Computed values

monoclinic Ag2In2STe3 in C2, at 6 gigapascals / HSEsol / computed smallest direct gap 1.348 eV
CuHg2InS4 in Cm, -3.6% biaxial strain in the (100) plane / DFT (r2SCAN) / longest distance from S to its first shell of neighbours 2.625 Å / strain normal to the (100) plane 2.892 %
rhombohedral HfSeI2 in R3m / DFT (PBEsol) (remark: doubtful: it relaxed to a cell whose proportions differ from the given one's by over 8%) / static dielectric constant 13.6
ilmenite-type magnesium metagermanate in R-3 / PET-OMAD-S (machine-learned potential) / volume 9.8 Å³ per atom; vs measured: volume 9.67 Å³/atom (diffraction)
AgAlTiTe4 in I-4 / MACE-MPA-0 (machine-learned potential) (remark: without LO-TO splitting) / highest zone-center phonon 250 cm⁻¹
triclinic C2INO in P-1 / rev-vdW-DF2 / hole mass (harmonic mean over directions) 1.800 m_e
orthorhombic C2N2S2Se in Pnma, at 0.5 gigapascals / r2SCAN+D3(BJ) / volume 18.5 Å³ per atom; vs measured: C2N2S2Se (Pnma) at ambient pressure: volume 20.39 Å³/atom (diffraction)
orthorhombic Mn2HfTeO8 in Cmmm, ferromagnetically ordered / optB86b-vdW+U / largest spin moment on one atom 3.465 μB
tetragonal FePd3 in I4/mmm / EAM (force field) / shear modulus (Hill average) 55.85 GPa / Young's modulus (Hill average) 153.2 GPa / elastic constant C11 240.1 GPa / elastic constant C12 178.3 GPa / elastic constant C13 177.4 GPa / elastic constant C33 237.0 GPa
monoclinic Ti3Co7 in C2/m / DFT (PBEsol) / density of states within about 0.2 eV of the Fermi level 1.105 states/eV per atom
Zr8C4O in P-4m2 / DFT (PBEsol) / formation energy -1.03 eV per atom
BaPdSiGe2 in I4mm / v2-sregTM / computed band gap 0.00 eV
orthorhombic chromium diantimonide (CrSb2) in Pnn2 / DFT-LDA / magnetic moment 0.00 μB per atom; vs measured: CrSb2 (I4/mcm): saturation moment per atom 0.4 μB (saturation moment)
monoclinic NbSn3S5Se3 in Cm, at 0.5 gigapascals / DFT (r2SCAN) / volume 24.5 Å³ per atom
hexagonal titanium monotelluride (TiTe) in P-6m2 / hybrid DFT (HSE06) / density of states within about 0.2 eV of the Fermi level 0.185 states/eV per atom / mean Fermi velocity 2.563 10⁵ m/s
rhombohedral In4AlP4As in R3m, (11-20) biaxial strain, ε = -2% / DFT (r2SCAN) / hole mass (harmonic mean over directions) 0.217 m_e / energy relative to the unstrained cell 8.920 meV/atom / mean in-plane stress, positive in tension -2.858 GPa